DFT results

* Ti3MoB4 (space group R-3m, #166): PET-OMat-S (machine-learned potential) volume per atom 11.4 Å³ per atom
* Ba2CdSeO6 (space group Fm-3m, #225): DFT-PBEsol volume per atom 13.5 Å³ per atom
* Si (space group Ia-3), +3.6% uniaxial strain along [001]: DFT-HSE06 volume per atom 18.5 Å³ per atom [experimental value: unstrained Si (Ia-3): volume = 18.26 Å³/atom (diffraction)]
* Y4Ni4Ga (space group C2/m, #12): DFT-PBEsol volume per atom 18.6 Å³ per atom
* ZnTe (space group P6_422, #181), (10-10) in-plane biaxial strain of -2%: DFT-HSE06 volume per atom 25.5 Å³ per atom [experimental value: unstrained ZnTe (F-43m): volume = 28.22 Å³/atom (diffraction)]
* Ba4Al6O12Se (space group I-43m, #217): DFT-HSE06 volume per atom 18.9 Å³ per atom
* Ta3Pd2 (space group I4/mmm, #139): AM05 volume per atom 16.3 Å³ per atom
* TiTaO4 (space group I-4m2, #119), (001) in-plane biaxial strain of -0.8%: MACE-MPA-0 (machine-learned potential) volume per atom 12.5 Å³ per atom
* Pb3STe2 (space group P3m1): DFT-PBEsol volume per atom 38.5 Å³ per atom
* Ti5Ir3 (space group Im-3m, #229): DFT-r2SCAN volume per atom 15.0 Å³ per atom
* As4GeS8 (space group F-43m), at 1.5 GPa: vdW-DF3-opt2 volume per atom 21.8 Å³ per atom
* Co2Pt2Cu3 (space group C2/m, #12), (001) in-plane biaxial strain of +0.75%: MACE-MPA-0 (machine-learned potential) volume per atom 13.1 Å³ per atom
* Nb4Au3 (space group P6/mmm): r2SCAN+rVV10 volume per atom 17.7 Å³ per atom
* Zr2B3 (space group Cmcm, #63), +1% [001] uniaxial strain: PET-OMAD-S (machine-learned potential) volume per atom 11.3 Å³ per atom
* TiMnIr6 (space group P-6m2, #187): SevenNet-0 (machine-learned potential) volume per atom 14.3 Å³ per atom
* SrIn (space group Cmcm, #63): MS1 volume per atom 35.6 Å³ per atom
* LaHfNO2 (space group I2_12_12_1, #24), pressure: 2.5 GPa: DFT-PBEsol volume per atom 13.4 Å³ per atom
* Sr6In2O (space group Fm-3m, #225), +1% [111] uniaxial strain: DFT-PBEsol volume per atom 32.8 Å³ per atom
* TiTaNb (space group P3m1): MS1 volume per atom 17.5 Å³ per atom
* Ga3AlN3P (space group R3m, #160): DFT-PBEsol volume per atom 13.1 Å³ per atom
* ramsdellite TiO2 (space group Pnma, #62), -1.2% [001] uniaxial strain: DFT-r2SCAN volume per atom 11.3 Å³ per atom [experimental value: unstrained TiO2 (Pnma): volume = 11.43 Å³/atom (diffraction)]
* NdAlSi2 (space group P-3m1), +0.8% biaxial strain in the (0001) plane: DFT-HSE06 volume per atom 20.7 Å³ per atom
* Sr2Ni2SnSi3 (space group Cm, #8), +0.75% [100] uniaxial strain: DFT-r2SCAN volume per atom 19.8 Å³ per atom
* Cd3Sn4GeO8 (space group Pm, #6), pressure: 3 GPa: r2SCAN+rVV10 (remark: doubtful: this method may have relaxed the cell to another structure than the given one) volume per atom 15.8 Å³ per atom
* Sr3Zr2O7 (space group I4/mmm, #139): rigid-ion Morse (force field) volume per atom 15.2 Å³ per atom
* A15 Ti3Ir, +1.5% [110] uniaxial strain: DFT-PBEsol volume per atom 15.3 Å³ per atom [experimental value: unstrained Ti3Ir (Pm-3n): volume = 15.64 Å³/atom (diffraction)]
* In3Al2P5 (space group P4/mmm): GFN1-xTB (tight binding) volume per atom 20.0 Å³ per atom
* CuAuSn (space group I4/mmm, #139), (001) in-plane biaxial strain of +3%: r2SCAN+SOC volume per atom 18.5 Å³ per atom
* Rb2MgIBr3 (space group Immm): PET-MAD-S 1.6+D3(BJ) (machine-learned potential) volume per atom 36.7 Å³ per atom
* Sr2AgAl (space group P2_1/m, #11): DFT-PBEsol volume per atom 31.6 Å³ per atom
* CsCl-type MnPd, (001) in-plane biaxial strain of -2.4%: WC (remark: not the ground state) volume per atom 14.6 Å³ per atom [experimental value: unstrained MnPd (Pm-3m): volume = 15.63 Å³/atom (diffraction)]
* Ti2MoN3 (space group Immm), at 6 GPa: DFT (LDA) volume per atom 9.2 Å³ per atom